Calculated properties

TiPtTe4 (P2/m) by SCAN => N(E) within ~0.2 eV of E_F 0.539 states/eV per atom
rutile-type PdF2 (P42/mnm), started as rutile by PET-MAD-S 1.6 (machine-learned potential) => average volume per atom 13 Å³ per atom [experiment: volume = 13.64 Å³/atom (diffraction)]
GeSi2 (P-3m1) by r2SCAN meta-GGA => average volume per atom 21 Å³ per atom
AgCl6Cu (R-3), external pressure of 1.5 GPa by GFN1-xTB (tight binding) => N(E) within ~0.2 eV of E_F 0.582 states/eV per atom
GePbS2 (P4/mmm) by PET-OMat-S (machine-learned potential) => average volume per atom 24 Å³ per atom
Ni2TeSe6 (P-31m) by DFT (PBEsol) => average volume per atom 20 Å³ per atom
Co2Ni7 (P-31m) by PET-OMat-S (machine-learned potential) => lowest zone-center optical phonon frequency (negative if imaginary) 123.2 cm⁻¹
CoHO3Sr2 (Immm) by r2SCAN meta-GGA => magnetic moment per atom 0.2 Bohr magnetons per atom
Al2GeS (I-42d), external pressure of 4 GPa by SCAN0 => average volume per atom 20 Å³ per atom
La2Mg2OSb2 (I4/mmm) by r2SCAN meta-GGA => mass per unit volume 5.922 g/cm^3, nearest-neighbor distance averaged over all atoms 2.602 angstrom, lattice constant a 4.499 angstrom, cell length c 16.24 angstrom, mean distance between the oxygen site and the 6 closest atoms 2.391 angstrom
Br6CaLaNa (P3) by evGW0@r2SCAN => calculated energy band gap 6.7 eV
C12H8Br2AuN4 (P-1), at 7.5 GPa by r2SCAN+D3(BJ) => lattice constant a 6.185 angstrom, b-axis length 6.848 angstrom, cell length c 7.478 angstrom, mass per unit volume 3.571 g/cm^3, nearest-neighbor distance averaged over all atoms 1.275 angstrom, min. H–1NN distance 1.076 angstrom
CrCuTa2 (P4/mmm) by HISS => calculated energy band gap 0.0 eV
alpha-La2O6W, under biaxial strain of -2.25% in the (001) plane by HISS => calculated energy band gap 5.1 eV
Sr3Fe3Si2NbO14 (P321), spins 120° order by HSE06 hybrid DFT (remark: doubtful: differences from other cells or methods may come from unequal k-meshes, smearings or other settings) => maximum site-projected spin moment 3.832 μB [experiment: Sr3Fe3Si2NbO14 (P321): ordered moment = 3.87 μB (for Fe, 1.8 K, neutron powder diffraction)]
Mo8Ru (I4/mmm) by DFT-LDA => N(E) within ~0.2 eV of E_F 0.916 states/eV per atom
1T-Li2NiO2, 120° spiral magnetic order by DFT (PBEsol) => magnetic moment per atom 0.0 Bohr magnetons per atom
AsGa5InSb5 (P3m1), uniaxial [0001] strain of +2.4%, laterally clamped by AM05 => E(ε) − E(0) 4.870 meV per atom, σ_uniaxial (tensile > 0) 2.351 GPa
InNp2Pd2 (P4/mbm) by DFT (PBEsol) (remark: not the ground state) => bulk modulus K 106 GPa
chalcopyrite cadmium silicon arsenide (I-42d) by HSE06 hybrid DFT => calculated E_g (direct) 1.459 eV, 50th-percentile optical transition energy 4.239 eV [experiment: band gap = 1.55 eV (chalcopyrite, 298 K, direct)]
C8H12S4 (P-1), external pressure of 0.5 GPa by r2SCAN+rVV10 (remark: doubtful) => directionally averaged hole effective mass (harmonic mean) 2.041 m_0
WNb3S7Te (Pm) by HSE06 hybrid DFT => N(E) within ~0.4 eV of E_F 0.373 states/eV per atom
CoFe6Si7 (P4/mmm) by DFT (PBEsol) => formation energy from the elements -0.6 eV atom⁻¹
CaIn2Rh (Cmcm) by SevenNet-l3i5 (machine-learned potential) => formation energy from the elements -0.6 eV atom⁻¹
C6H4ClN3 (P-1), external pressure of 1.5 GPa by rVV10 => average volume per atom 10 Å³ per atom [experiment: C6H4ClN3 (P-1) at ambient pressure: volume = 10.63 Å³/atom (100 K, diffraction)]
PdPt3Ta6V6 (R3) by OFR2 => N(E) within ~0.4 eV of E_F 1.152 states/eV per atom
CoPtAg2Al4 (P4mm) by SevenNet-0 (machine-learned potential) => elastic modulus C11 135.7 GPa, elastic modulus C12 103.0 GPa, elastic modulus C13 95.51 GPa, elastic modulus C33 129.6 GPa, elastic modulus C44 -1.25 GPa
CoV4Zn4 (I4/mmm), in the V4CoNi4 lattice by DFT (PBEsol) => N(E) within ~0.2 eV of E_F 0.830 states/eV per atom
Al5Cu3IrPt (P4mm) by MACE-MPA-0 (machine-learned potential) => bulk modulus K 154 GPa
F6H8P2Ti (P-3m1) by r2SCAN meta-GGA (remark: doubtful) => CBM effective mass 5.29 m_0
Ga2Se2Te (P1), under biaxial strain of -2.4% in the (001) plane by DFT (PBEsol) => average volume per atom 26 Å³ per atom [experiment: unstrained Ga2Se2Te (I41md): volume = 28.26 Å³/atom (diffraction)]
AsGaInN (Pm) by SCAN (remark: doubtful: it includes the strain energy of another functional's geometry) => formation energy from the elements -0.1 eV atom⁻¹